First-principles data

SnGe₅ (P4̄m2, #115) | r2SCAN | softest optical mode frequency at q = 0 (negative if unstable): 47.26 cm-1 | direction-averaged lattice contribution to the thermal conductivity at 300 K: 24.50 W/(m K) | κ_ph(300 K) perpendicular to the c axis: 27.74 W/(m K) | lattice thermal conductivity in the c direction at 300 K: 18.03 W/(m K) | isotropic average of the lattice thermal conductivity tensor at 300 K in the absence of isotopic disorder: 26.85 W/(m K)
Cs2KRhH6 (Fm-3m) | MACE-MPA-0 (machine-learned potential) | Hill shear modulus: 12.47 GPa | Hill Young's modulus E_H: 32.76 GPa | elastic stiffness c11: 41.28 GPa | elastic stiffness c12: 23.27 GPa | elastic stiffness c44: 15.51 GPa | ν (Hill average): 0.314
Ag₂CdGeTe₂Se₂ (C2, #5) | MS0 | cell volume per atom: 28.8 Å^3/atom
NaLi₂LaBi₂ (P3̄m1, #164) | PET-OMat-S (machine-learned potential) | cell volume per atom: 26.3 Å^3/atom
CsLiZnTe₂ (P3m1, #156) | SevenNet-l3i5 (machine-learned potential) (remark: without LO-TO splitting) | highest-frequency Γ mode without LO–TO splitting: 288 cm-1
Al₄PtNi (Cmmm, #65) | LDA | DOS within ~0.2 eV of E_F: 0.374 states/eV per atom
TiSiO4 (Cmmm) | PBEsol (remark: without LO-TO splitting) | highest-frequency Γ mode without LO–TO splitting: 849 cm-1
Zr₂LiS₄ (P2/m, #10), using the Zr₂InS₄ cell parameters | r2SCAN | DOS within ~0.2 eV of E_F: 0.363 states/eV per atom
TiPtHg (P4/nmm, #129) | HISS | DOS within ~0.2 eV of E_F: 0.455 states/eV per atom
MgCd₂O₃ (Immm, #71) | MACE-MPA-0 (machine-learned potential) | cell volume per atom: 12.3 Å^3/atom
HfRhPtSi (I4̄m2, #119) | HSE06 | cell volume per atom: 15.3 Å^3/atom
Nb₄VGe (Amm2, #38) | PET-MAD-S 1.6 (machine-learned potential) | ΔH_f: -0.17 eV per atom
Pb₂Sb₂O₄IBr (Pm, #6) | LDA (remark: doubtful: it relaxed to a cell whose proportions differ from the given one's by over 8%) | cell volume per atom: 22.1 Å^3/atom
Ti₄Bi₂Sb₅As (Amm2, #38), -2.4% (010) biaxial strain | r2SCAN | DOS within ~0.4 eV of E_F: 0.376 states/eV per atom | E_strained − E_unstrained: 15.40 meV per atom | half-trace of the in-plane stress tensor (compression negative): -4.880 GPa
AgSrAs (P4/nmm) | SevenNet-l3i5+D3(BJ) (machine-learned potential) | cell volume per atom: 23.9 Å^3/atom [expt.: AgSrAs (P63/mmc): volume = 24.55 Å³/atom (diffraction)]
TaNiGa (I4mm, #107) | HSE06 | softest optical mode frequency at q = 0 (negative if unstable): 140.3 cm-1
Ga2Al3O8 (C2/m), +2% biaxial strain in the (010) plane | LDA | calculated band gap: 0.00 eV
LaAgSn (P6₃mc, #186) | r2SCAN | ΔH_f: -0.73 eV per atom
Ba₃P₂Se₈ (R3̄m, #166) | r2SCAN | m_h* (harmonic average over directions): 0.572 m₀
Cd₃HgS₂Se₂ (R3m, #160) | PBEsol | ΔH_f: -0.49 eV per atom
Y₂ZnAlC (P4/mmm, #123) | TPSS | DOS within ~0.2 eV of E_F: 0.660 states/eV per atom
MgZr₃P (Pm3̄m, #221) | LDA | DOS within ~0.2 eV of E_F: 0.664 states/eV per atom | Hill shear modulus: 54.69 GPa | Hill Young's modulus E_H: 139.8 GPa | elastic stiffness c11: 258.5 GPa | elastic stiffness c12: 28.14 GPa | elastic stiffness c44: 31.50 GPa
LaRhSi₃ (Fmm2, #42) | PBEsol | cell volume per atom: 17.6 Å^3/atom
rutile SnO2 (P42/mnm), +1.6% uniaxial strain along [110], other dimensions held | PET-OMat-S (machine-learned potential) | softest optical mode frequency at q = 0 (negative if unstable): -40.34 cm-1
TiIrRhGa (I4̄m2, #119) | r²SCAN+SOC | cell volume per atom: 14.2 Å^3/atom
GeSiC (Imm2, #44) | optB88-vdW (remark: doubtful: the gap is so narrow that the bands may be crossed or inverted) | calculated min. direct gap: 0.042 eV
KSr₂O₆I (R3̄, #148), +1.5% (112̄0) biaxial strain | SevenNet-l3i5 (machine-learned potential) (remark: doubtful: the cells may differ in a second way, such as a distortion that only some of them made, so their differences needn't come from the stated change) | E_strained − E_unstrained: 1.932 meV per atom | half-trace of the in-plane stress tensor (compression negative): 0.792 GPa
MoN2F4 (P-1), +0.8% uniaxial strain along [100] | HSE06 | largest single-site spin moment (m_max): 1.215 μB
Hg₃SeTe₂ (Imm2, #44) | PET-OMAD-S+D3(BJ) (machine-learned potential) | ΔH_f: -0.07 eV per atom
Y₆P₃TeS₂ (C2/m, #12), under +3.38% shear between [100] and [010] | LDA | calculated band gap: 0.00 eV
MnCo₄Ga₃ (R3̄m, #166), -3.6% (0001) biaxial strain | r²SCAN+rVV10 | magnetic moment: 0.67 Bohr magnetons per atom
KNaNb₂O₆ (Pm, #6), -2.25% (001) biaxial strain | PBEsol | calculated min. direct gap: 2.669 eV